| Compound | Symmetry | System | Functional | Remark | Result | lab value |
|---|---|---|---|---|---|---|
| Ti2MnTe6 | C2/m | sheet, 2 layers | TM | - | net magnetic moment 0.3 μB/atom | - |
| triclinic CsGeTaS5 | P-1, #2 | - | DFT-HSE06 | - | formation energy -1.0 eV/atom | - |
| Y5Ag | P4/mmm | - | DFT-PBEsol | - | lowest optical phonon at the zone centre (negative if imaginary) 59.22 cm⁻¹ | - |
| trigonal HgZn2S2Se | P3m1, #156 | (11-20) surface plane, 9.9 Å thick film | HISS+SOC | - | calculated band gap 2.7 eV | - |
| AsS | C2/m | Sb substituting for S, 1 in 24 | vdW-DF2 | doubtful: it includes the strain energy of another functional's geometry | substitution energy 0.8 eV | - |
| Pb3SnSe4 | - | film, in (110) orientation,, around 12 Å thick, {100} surface in the parent cubic setting | DFT-HSE06 | - | calculated smallest direct gap 1.158 eV | - |
| trigonal AgAlS2 (silver aluminum sulfide) | P3m1, #156 | Li dopant on an Ag site (Li_Ag), substitution level 1/9 | MS1 | - | calculated widest gap near the Fermi level 2.429 eV; calculated gap between filled and empty levels 2.429 eV | undoped AgAlS2 (I-42d): band gap = 3.13 eV (single crystal, room-temperature gap) |
| monoclinic MgPbS2 | C2/m, #12 | - | DFT-HSE06 | - | calculated smallest direct gap 2.525 eV | - |
| ScTaO4 | Pmn21 | - | DFT (LDA) | - | calculated band gap 4.0 eV | - |
| Ir4Co | - | film, in (0001) orientation,, around 11 Å thick, {111} surface in the parent cubic setting | DFT (LDA) | - | work function 5.8 eV | - |
| orthorhombic ordered Ba0.75Ca0.25Se | Cmmm, #65 | S dopant on a Se site (S_Se) (next to 5 Ba and 1 Ca), substitution level 1/16 | DFT-HSE06 | - | lattice constant a 9.139 Å; lattice constant b 12.93 Å; lattice constant c 4.568 Å; mean distance from the doped site to its 6 nearest neighbours 3.182 Å; change in volume per atom -0.686 % | - |
| monoclinic ScInTe3 | Cc, #9 | - | PBE0 | - | calculated widest gap near the Fermi level 1.790 eV; calculated gap between filled and empty levels 1.790 eV | - |